First-principles data

With PBE+D3, we obtain for the (110) AgPS3 surface (No. 12) (22.6 Å film) a conduction band minimum below the vacuum level of 4.31 eV.

Calculations on the Sb(Si) defect (next to 3 Ge and 1 Si) in Ge2Si3 (No. 2) (1 in 18) with PBEsol yield a substitution energy of 0.86 eV.

Calculations on SnO2 (P3221) with r2SCAN yield a lattice constant a of 5.256 Å and a unit-cell edge length c of 6.245 Å.

When the (111) surface of Cu2O (Pn-3m) is measured, the ionisation energy is 5.78 eV ((111) face, 90 K, 6 eV laser photoemission). Calculations on the (111) Cu2O surface (No. 224) (7.5 Å film) with PBE yield an ionization energy of 4.85 eV.

With PBE+D3(BJ), we obtain for a freestanding sheet of WMoS4 (No. 6) (2 layers) (remark: doubtful) a conduction band minimum below the vacuum level of 4.15 eV.

With PBEsol, we obtain for the (11-20) α-NaAlO2 surface (No. 166) (7.2 Å film) a surface formation energy of 1.58 J/m2.

Experimentally, NiSi (Pnma) has a volume of 12.10 Å³/atom (diffraction). Calculations on B20 NiSi (No. 198) with PBEsol yield a V/N of 11.2 Å^3/atom.

Calculations on InGa5As6 (No. 6) with HSEsol yield a calculated largest gap near EF of 0.961 eV and a calculated energy gap between occupied and unoccupied states of 0.961 eV.

With LDA, we obtain for the (001) surface of pyrite-type PtSb2 (Pa-3) (6.5 Å film) an ionization energy of 4.85 eV.

Calculations on a freestanding sheet of Sn2RhVTe6 with PBE yield a N(E) within ~0.4 eV of EF of 0.447 states/eV per atom, a spin polarisation near the Fermi level of 61.64 % and a highest spin moment of any atom of 1.940 μB.

Calculations on Sr2CaHg3 (No. 164) with PBEsol yield a V/N of 28.8 Å^3/atom.

Calculations on Nb3VC2 (P3m1) with r2SCAN yield a V/N of 13.3 Å^3/atom.

With LDA, we obtain for the Al(Mn) defect in KMn2As2 (No. 139) (1 in 10) a cell spin magnetic moment of 3.511 μB and a highest spin moment of any atom of 3.609 μB.

Calculations on Co substituting for Cr in WCrSi4 (C2/m) (1 in 6) with r2SCAN yield a N(E) within ~0.4 eV of EF of 0.163 states/eV per atom.

Calculations on CaMg5Te6 (No. 8) with PBEsol yield a formation energy from the elements of -0.90 eV per atom.

Calculations on PbSiGe2 (No. 160) with PET-OMat-S (machine-learned potential) yield a bulk modulus of 46 GPa.

Calculations on a neutral F interstitial in rock-salt ScN (Fm-3m) (32-atom cell) with PBE yield a max. displacement of host atoms of 0.285 Å.

Calculations on In5AlP6 (No. 6) with PET-OMat-S (machine-learned potential) yield a bulk modulus of 62 GPa.

With PBEsol, we obtain for Mg3Tm (No. 221) a N(E) within ~0.2 eV of EF of 2.926 states/eV per atom, an avg. Fermi velocity vF of 1.507 10⁵ m/s, a spin polarisation near the Fermi level of -74.04 % and a highest spin moment of any atom of 1.292 μB.

With PBEsol, we obtain for the (110) surface of CoNbO4 (C2/m) (10.8 Å film) a conduction band minimum below the vacuum level of 5.52 eV.

Calculations on the C(Si)⁰ defect in ZrSiC2 (No. 160) (28-atom cell) with PBEsol yield an avg. 1NN radial relaxation around the defect (+ outward, − inward) of -0.268 Å and a max. displacement of host atoms of 0.274 Å.

Calculations on the (100) surface of Ti2Si3Ge (C2) (6.4 Å film) with optB88-vdW yield a N(E) within ~0.2 eV of EF of 0.664 states/eV per atom.

With r2SCAN, we obtain for the In(Si) defect (site 3 of 9) in GeSi9 (No. 8) (1 in 27) (remark: doubtful) a substitution energy of 1.09 eV.

With LDA, we obtain for TiVSiGe (No. 25) a formation energy from the elements of -0.37 eV per atom.